{"compound": "GaGe2SbTe5", "space_group": "P3m1", "method": "rev-vdW-DF2", "volume [Å³/atom]": 28.4}
{"compound": "Ti5CN4", "space_group": "I4/m", "method": "GFN1-xTB (tight binding)", "volume [Å³/atom]": 9.3}
{"compound": "K2SnBr6", "space_group": "P21/c", "method": "DFT-PBE", "volume [Å³/atom]": 36.3}
{"compound": "TiVO3", "space_group": "R3c", "method": "SevenNet-0 (machine-learned potential)", "volume [Å³/atom]": 10.9}
{"compound": "BeAl2P2S", "space_group": "P-6m2", "method": "PET-MAD-S 1.6+D3(BJ) (machine-learned potential)", "volume [Å³/atom]": 18.4}
{"compound": "Mg2HgZnO4", "space_group": "P4mm", "method": "DFT-PBE", "volume [Å³/atom]": 11.8}
{"compound": "Ti2Tc3Mn", "space_group": "Cmcm", "method": "DFT-PBE", "volume [Å³/atom]": 15.2}
{"compound": "rock-salt HfN", "space_group": "Fm-3m", "system": "-1.2% biaxial strain in the (001) plane", "method": "PET-OMat-S (machine-learned potential)", "volume [Å³/atom]": 11.4, "measured": "unstrained HfN (Fm-3m): volume = 11.53 Å³/atom (diffraction)"}
{"compound": "Sn2SeTe", "space_group": "Cm", "system": "+1.5% [001] uniaxial strain", "method": "MACE-MPA-0 (machine-learned potential)", "volume [Å³/atom]": 30.6}
{"compound": "HfMoO5", "space_group": "C2/m", "system": "Cm order with 86% unlike pairs", "method": "PET-MAD-S 1.6 (machine-learned potential)", "volume [Å³/atom]": 14.3}
{"compound": "MgZnO2", "space_group": "R-3m", "method": "revPBE+D3(BJ)", "volume [Å³/atom]": 9.6}
{"compound": "Na2Li2SeTe", "space_group": "P4mm", "method": "PET-OMat-S (machine-learned potential)", "volume [Å³/atom]": 22.8}
{"compound": "NiCr2O4", "space_group": "Fd-3m", "system": "-1.5% uniaxial strain along [001]", "method": "MACE-MPA-0 (machine-learned potential)", "volume [Å³/atom]": 10.7, "measured": "unstrained NiCr2O4 (Fd-3m): volume = 10.24 Å³/atom (302 K, diffraction)"}
{"compound": "CoTi", "space_group": "Pm-3m", "method": "optB86b-vdW", "volume [Å³/atom]": 12.9}
{"compound": "orthorhombic perovskite BaTiO3", "method": "DFT-PBE", "volume [Å³/atom]": 13.4, "measured": "volume = 12.87 Å³/atom (diffraction)"}
{"compound": "RuCrCN", "space_group": "P6_3mc", "method": "DFT-PBEsol", "volume [Å³/atom]": 8.9}
{"compound": "BaSrTi2O6", "space_group": "P4/mmm", "method": "LDA+U", "volume [Å³/atom]": 12.1}
{"compound": "InGa3N4", "space_group": "Cm", "method": "DFT-PBE", "volume [Å³/atom]": 12.8}
{"compound": "Cd4SeTe3", "space_group": "R3m", "system": "at 6 gigapascals", "method": "DFT-PBEsol", "volume [Å³/atom]": 29.6}
{"compound": "Nb4InC3", "space_group": "P6_3/mmc", "system": "+1.6% [0001] uniaxial strain", "method": "DFT (r2SCAN)", "volume [Å³/atom]": 13.6}
{"compound": "CoAu3AgCd3", "space_group": "P4mm", "method": "DFT-PBE", "volume [Å³/atom]": 18.2}
{"compound": "RuRh", "space_group": "Pm-3m", "method": "DFT-PBE", "volume [Å³/atom]": 14.4}
{"compound": "Si2GeN4", "space_group": "P2_1/m", "system": "-1% [100] uniaxial strain", "method": "PET-OMat-S (machine-learned potential)", "volume [Å³/atom]": 11.2}
{"compound": "NiAgIn", "space_group": "P6_3/mmc", "method": "MACE-MPA-0 (machine-learned potential)", "volume [Å³/atom]": 17.1}